First-principles data

monoclinic InTeI (P2₁/c, monoclinic) was studied in r2SCAN+rVV10, where its volume equals 39.0 Å³ per atom. In experiments on it, the volume is 38.96 Å³/atom (diffraction).
A (10-13)-oriented surface of trigonal Mg₂CdSe₃ (P-3m1, trigonal) was studied in r2SCAN, where its surface energy equals 0.46 J/m².
hexagonal GaO (P-6m2, hexagonal) was studied in rev-vdW-DF2, where its volume equals 13.4 Å³ per atom.
Ba3TiCo11As36 (P-3) was studied in r2SCAN (remark: the magnetic order is undecided), where its magnetic moment equals 0.12 μB per atom.
Within r2SCAN+rVV10, orthorhombic Ta₃Pd₆Hg₂ (Pmmn, orthorhombic) is found to have a magnetic moment of 0.00 μB per atom.
BaMg16Zn15Te32 (P1) was studied in HSEsol, where its volume equals 31.1 Å³ per atom.
Within r2SCAN, monoclinic LiY₇Ir₁₆O₄₈ (Cm, monoclinic) is found to have a magnetic moment of 0.00 μB per atom.
Within r2SCAN, orthorhombic MnAg₅Sb₂ (Pmm2, orthorhombic) is found to have a shear modulus of 13 GPa and a Young's modulus of 37 GPa.
Within PBEsol, orthorhombic Ta₄V₃B₄C₄ (Immm, orthorhombic) is found to have a shear modulus of 239 GPa and a Young's modulus of 574 GPa.
Sr5CaCu12Si6Se24 (C2) was studied in LDA, where its formation energy equals -0.71 eV per atom.
triclinic Be₁₅In₂Ge₁₅N₃₂ (P1, triclinic) was studied in PBEsol, where its formation energy equals -0.65 eV per atom.
Within r2SCAN+rVV10, tetragonal Ag₁₀Te (P4/nmm, tetragonal) is found to have a formation energy of -0.01 eV per atom.
A (401)-oriented surface of monoclinic SnNbO₄ (Cm, monoclinic) was studied in r2SCAN, where its surface energy equals 0.72 J/m².
Within vdW-DF-cx, trigonal LiGe₆(BF₄)N₆F₆ (P-3, trigonal) is found to have a magnetic moment of 0.00 μB per atom.
Within r2SCAN+U, VO2 (Cmcm) is found to have a magnetic moment of 0.00 μB per atom.
Within r2SCAN, the (011) surface of Ni3B (Pnma) (no spin) is found to have a surface energy of 2.49 J/m².
Within r2SCAN, a (010)-oriented surface of monoclinic NaCuMgSnS₄ (Pc, monoclinic) is found to have an ionization energy of 4.64 eV.
β-InSe (P63/mmc) was studied in HSE06, where its calculated least direct gap equals 1.07 eV and its calculated band gap with spin-orbit coupling equals 1.04 eV. Measurements on it find a band gap of 1.34 eV (12 K, photoluminescence) and a band gap of 1.34 eV (single crystal, 17 K, optical absorption edge).
monoclinic SrCrN₂ (P2₁/c, monoclinic) was studied in HSE06, where its calculated least direct gap equals 1.25 eV.
Within r2SCAN+rVV10, orthorhombic Ti₃Sn₃Os₂O₁₆ (Pmm2, orthorhombic) is found to have a formation energy of -2.23 eV per atom.
trigonal Li₂HoYTe₄ (P-3m1, trigonal) was studied in r2SCAN+rVV10, where its density equals 5.76 g/cm³ and its energy above competing phases equals -1 meV/atom.
A (100)-oriented surface of triclinic Ti₈Ge₁₅WO₄₈ (P1, triclinic) was studied in r2SCAN, where its surface energy equals 0.64 J/m².
Within r2SCAN, tetragonal Hf₂GeSiAs₂ (P-4m2, tetragonal) is found to have a density of 9.32 g/cm³, an energy above competing phases of 41 meV/atom, a cohesive energy of 5.23 eV/atom and a states at Fermi level of 0.30 per eV per atom.
Within r2SCAN, tetragonal CrFePt₂ (P4/mmm, tetragonal) is found to have a largest atomic moment of 3.30 μB, a magnetisation of 0.00 T, a size of the spin polarisation at Fermi level of 77 % and a lead of parallel spins over the best other order of -286 meV per magnetic atom.
Within r2SCAN, TbAuZnAs2 (P3m1) is found to have a volume of 21.0 Å³ per atom.
Within r2SCAN, a (111)-oriented surface of tetragonal TiAl₂Si (I-4m2, tetragonal) is found to have a work function of 4.19 eV.
Within r2SCAN, rhombohedral CmZnPO (R-3m, rhombohedral) is found to have an elongation of the equilibrium shape of 1, a flatness of the equilibrium shape of 1.29, a share of the equilibrium shape on its main form of face of 70 %, a mean surface energy of the equilibrium shape of 0.65 J/m², a formation energy of a 5 nm particle of -1.864 eV per atom and a sphericity of the equilibrium shape of 0.84.
Within r2SCAN, a (111)-oriented surface of orthorhombic CaY₃CuAu₃Si₄ (Cmcm, orthorhombic) is found to have a surface energy of 1.06 J/m².
MnTh2N3 (Immm) was studied in r2SCAN+rVV10, where its magnetic moment equals 0.00 μB per atom.
orthorhombic YPb₂Sn (Cmcm, orthorhombic) was studied in r2SCAN, where its bulk modulus equals 55 GPa.
orthorhombic Ba₂SiS₄ (Pnma, orthorhombic) was studied in r2SCAN+rVV10, where its volume equals 25.9 Å³ per atom.
Within r2SCAN, a (311)-oriented surface of cubic MgZrRu₂ (Fm-3m, cubic) is found to have a work function of 3.56 eV.